Calculated properties

According to optB88-vdW, AlGaTe₃ in Imma has an E_f of -0.24 eV atom⁻¹.

At the HSE06@PBE level, cubic Br₃CsPb in Pm3̄m ([001], [110] shear strain component = +1.8%) shows a calculated energy band gap of 1.95 eV.

At the DFT (LDA) level, OZn (+2% strain applied along the [11̄00] axis) (remark: without LO-TO splitting) shows a highest Γ-point phonon frequency of 547 1/cm. When OZn (P63mc) is measured, the highest zone-centre phonon is 552 cm⁻¹ (the silent B1 mode, at 10 K, by inelastic neutron scattering, on a single crystal).

According to MACE-MPA-0 (machine-learned potential), AsGa ([110], [001] shear strain component = +4.5%) has a wavenumber of the lowest-lying optical phonon at the Brillouin zone centre (negative if imaginary) of 243.9 1/cm.